{"compound": "Hf2ZrSTe5", "space_group": "Cm", "method": "rev-vdW-DF2", "calculated VBM–CBM gap [eV]": 0.00}
{"compound": "WCu", "space_group": "P4/nmm", "method": "GGA-PBEsol", "E_form [eV atom⁻¹]": 0.35}
{"compound": "CdZnSe2", "space_group": "P3m1", "system": "(11-20) surface, 6.2 Å film", "measured": "bulk CdZnSe2 (alloy, F-43m): band gap = 2.1 eV (experimental value quoted from Adachi's 2009 compilation)", "method": "HSE06@PBE", "calculated minimum direct band gap [eV]": 2.839}
{"compound": "VSnO4", "space_group": "I41md", "method": "r²SCAN", "remark": "doubtful: it includes the strain energy of another functional's geometry", "E_form [eV atom⁻¹]": -2.24}
{"compound": "ordered BiSbS1.5Te1.5", "space_group": "Cm", "system": "free-standing 2D crystal, 1 layer thick", "method": "SCAN", "ionization potential (IP) [eV]": 5.58}
{"compound": "Mn2GaB", "space_group": "Pmn21", "method": "GGA-PBEsol", "density of states N(E) averaged over approximately E_F ± 0.2 eV [states/eV per atom]": 0.616, "spin polarization around the Fermi energy [%]": 8.35, "largest on-site spin moment [μ_B]": 2.130}
{"compound": "LiCa3MgB3N6", "space_group": "R-3m", "system": "oxygen replacing nitrogen, 1 out of 12", "method": "PBE0", "calculated occupied-unoccupied gap [eV]": 1.708, "net spin magnetisation per cell [μ_B]": 1, "largest on-site spin moment [μ_B]": 0.070}
{"compound": "ordered Ga0.25Al0.75N", "space_group": "P-43m", "system": "neutral gallium vacancy, periodic cell with 32 atoms", "measured": "Ga0.25Al0.75N (alloy, wurtzite, P63mc): band gap = 5.25 eV (film, 300 K, deep-UV photoluminescence)", "method": "HSE", "calculated widest gap in the density of states around E_F [eV]": 2.383, "calculated occupied-unoccupied gap [eV]": 1.244, "net spin magnetisation per cell [μ_B]": 3, "largest on-site spin moment [μ_B]": 0.471}
{"compound": "Ge5Si9", "space_group": "Cm", "method": "GGA-PBEsol", "calculated widest gap in the density of states around E_F [eV]": 0.392, "calculated occupied-unoccupied gap [eV]": 0.392}
{"compound": "SrSbBr (1 0 0)", "space_group": "Fdd2", "system": "6.2 Å thick", "method": "rSCAN", "remark": "doubtful: the cells may differ in a second way, such as a distortion that only some of them made, so their differences needn't come from the stated change", "conduction band minimum below the vacuum level [eV]": 3.84}
{"compound": "L10 FePt (1 1 0)", "system": "3.8 Å thick", "method": "DFT-LDA", "density of states N(E) averaged over approximately E_F ± 0.2 eV [states/eV per atom]": 1.006, "spin polarization around the Fermi energy [%]": -47.71, "largest on-site spin moment [μ_B]": 2.923}
{"compound": "rock-salt SnTe (0 0 1)", "system": "9.6 Å thick", "measured": "bulk SnTe (Fm-3m): band gap = 0.18 eV", "method": "HSEsol", "calculated minimum direct band gap [eV]": 0.613}